Simulation summary

At the rVV10 level, HfN(101̄0) in P6₃/mmc (d_slab = 8.2 Å) (remark: doubtful: it includes the strain energy of another functional's geometry) shows a specific surface energy of 2.27 J/m2. According to PET-MAD-S 1.6 (machine-learned potential), neutral interstitial hydrogen in Ag₂Na in Fd3̄m (supercell size: 24 atoms, chemical potential limit: Na-rich) has an E_f of 0.32 eV. At the revPBE+D3(BJ) level, Si substituting for Sb in B2AsSb in R3m (1 in 7) shows a ΔE_sub of -0.76 eV. According to WC, a neutral N interstitial in TiN in I4/mmm (under -1% of biaxial strain in the (001) plane, 32-atom cell) has a density of electronic states g(E) within roughly 0.4 eV on either side of the Fermi level of 0.364 states/eV per atom. According to PET-MAD-S 1.6 (machine-learned potential), ordered Mg₀.₅Cd₀.₅S in R3̄m has a volume of 19.0 A^3/atom. At the PBEsol level, AsIn₄PSb₂ in Pm shows a formation energy from the elements of -0.12 eV atom⁻¹. At the PBE0@PBE level, sulfur-site selenium in IrSSb in Pmn2₁ (on 1 of 8 sublattice sites) shows a calculated maximum gap around the Fermi energy of 1.812 eV and a calculated occupied-unoccupied gap of 1.812 eV. According to PBEsol, InN₂P₂Y₃ in P4/mmm has a volume of 18.2 A^3/atom. At the HSE06 level, a neutral arsenic-on-indium antisite defect (site 2 of 2) in AlAs₃In₂ in P3m1 (24-atom host supercell) shows a calculated maximum gap around the Fermi energy of 0.299 eV and a calculated occupied-unoccupied gap of 0.299 eV. At the PBE level, O₆PbSnTiZr in Pmm2 (remark: doubtful) shows an electron effective mass m* of 0.54 m₀. According to PBEsol, BaMg₂Pb₂ in P4/nmm has a lattice parameter along the a axis of 4.934 Å, a cell length c of 12.22 Å, a crystallographic density D_x of 6.699 g cm⁻³, an avg. NN distance r_NN of 3.065 Å and a shortest interatomic distance of 2.817 Å. As measured, BaMg2Pb2 (P4/nmm) has a = 5, c = 12.11 Å (diffraction) and a density of 6.5 g/cm³ (CaBe2Ge2 type, measured density). According to r2SCAN, B20 RuSi(001) (d_slab = 4.7 Å) has a workfunction of 4.54 eV. At the SCAN level, ordered GaP₀.₈As₀.₂ in Cm shows a calculated band gap of 1.51 eV. Experiment gives GaP0.8As0.2 (alloy, F-43m) a band gap of 2.06 eV (polycrystal, indirect, photovoltaic and luminescence). According to TPSS, Cr₄MnO₈V in F4̄3m (remark: not the ground state; doubtful: it includes the strain energy of another functional's geometry) has a formation energy from the elements of -1.76 eV atom⁻¹. According to PBEsol, the (100) surface of RbGeCl3 in P21/m (5.5 Å film) has an avg. NN distance r_NN of 2.509 Å, a film thickness (nucleus to nucleus) of 3.152 Å and a shortest interatomic distance of 2.308 Å. According to HSE06, a 2D slab of S₂Ti in P6₃/mmc (layer count 4) has a calculated minimum direct band gap of 1.721 eV. At the MS2 level, a (001) film of ZrC (about 9 Å thick, with Hf for the outermost Zr) shows a density of electronic states g(E) within roughly 0.2 eV on either side of the Fermi level of 0.139 states/eV per atom. At the PBEsol level, a 2D slab of PdS₄Se₂Ta₂ in Cm (1L) (remark: doubtful) shows a workfunction of 5.44 eV. According to r2SCAN, Pd₅PtSi₃(010) in Amm2 (d_slab = 11.1 Å) has a specific surface energy of 1.55 J/m2. At the PBE+D3(BJ) level, a 2D slab of β-GaSe in P6₃/mmc (layer count 3) shows an electron affinity (EA) of 4.04 eV. Experiment gives GaSe (phase not stated) an electron affinity of 3.35 eV. At the PBEsol level, Fe₃Ni₂(100) in C2/m (d_slab = 11.3 Å) (remark: doubtful: the cells may differ in a second way, such as a distortion that only some of them made, so their differences needn't come from the stated change) shows an avg. NN distance r_NN of 2.359 Å, a film thickness (nucleus to nucleus) of 9.778 Å and a shortest interatomic distance of 2.315 Å. According to r²SCAN+rVV10, a 2D slab of BiSbSnTe₄ in R3m (1L) (remark: doubtful) has an ionization energy of 5.10 eV. At the PBE level, oxygen-site nitrogen in rutile IrO₂ (on 1 of 16 sublattice sites) (remark: doubtful: it includes the strain energy of another functional's geometry) shows a ΔE_sub of 1.43 eV. At the PBE level, a neutral C interstitial in Zr2Al in I4/mcm (24-atom cell) shows a density of electronic states g(E) within roughly 0.4 eV on either side of the Fermi level of 0.982 states/eV per atom. At the LDA level, a neutral oxygen vacancy defect in CrO₂Pd in C2/m (32-atom supercell, elemental reference states) shows an E_f of 4.49 eV. At the PET-OMAD-S (machine-learned potential) level, ordered Si₀.₅Ge₂.₅P₄ in Pm shows a highest zone-center phonon frequency of the computed cell of 472.3 1/cm. At the r2SCAN level, AlAsGa₂Sb₂(112̄0) in P3m1 (d_slab = 4.2 Å) shows an electron affinity (EA) of 3.66 eV. According to PBEsol, the (001) surface of strontianite (SrCO3) in Pnma (16.8 Å film) has an avg. NN distance r_NN of 1.540 Å, a film thickness (nucleus to nucleus) of 15.43 Å and a shortest interatomic distance of 1.282 Å. According to PBEsol, a neutral cobalt vacancy defect in Al₂CoRh in P4/mmm (32-atom supercell, elemental reference states) has an E_f of 1.13 eV. According to MACE-MPA-0 (machine-learned potential), ordered AlAs₀.₂₅P₀.₇₅ in P4̄3m has a volume of 21.3 A^3/atom. At the PET-OMat-S (machine-learned potential) level, As₄Ga₁₀N₅P in Pm shows a volume of 17.0 A^3/atom. At the PBEsol level, ReW₃ in Pm3̄n shows a density of electronic states g(E) within roughly 0.4 eV on either side of the Fermi level of 0.688 states/eV per atom.